Calculated properties

When the (101) surface of Mg2GeSe4 [I-42m] (15.7 Å film) is calculated with PBEsol, the theoretical bandgap energy is 1.74 eV. Experiment gives bulk Mg2GeSe4 (orthorhombic, Pnma) a band gap of 2.02 eV (single crystal).
When the (11-20) surface of Mg2PbS3 [P-3m1] (7.6 Å film) is calculated with HISS, the theoretical bandgap energy is 2.68 eV.
We ran vdW-DF2 on the (100) surface of MgPtIn4 [I4/mcm, No. 140] (3.4 Å film) and found that its theoretical bandgap energy is 0.00 eV.
We ran GW (G0W0 from r²SCAN) on ordered GaTe0.625Se0.375 [Pm, No. 6] and found that its theoretical bandgap energy is 1.39 eV.
We ran r2SCAN on a thin (001)-oriented layer of Mg3PtPd (about 9 Å thick ({110} on the underlying tetragonal axes)) and found that its theoretical bandgap energy is 0.00 eV.
When the (11-20) surface of NiAl [P3m1] (5.4 Å film) is calculated with PBEsol, the theoretical bandgap energy is 0.00 eV. In experiments on bulk NiAl (CsCl structure, Pm-3m), the band gap is 0 eV (metallic, no gap).
We ran MS1 on the (110) surface of MgBeSe2 [I-42d] (4.0 Å film) and found that its theoretical bandgap energy is 4.08 eV.
We ran r2SCAN on CoGe [R-3m] and found that its theoretical bandgap energy is 0.00 eV. Experimentally, CoGe (P213) has a band gap of 0 eV (metallic, no gap).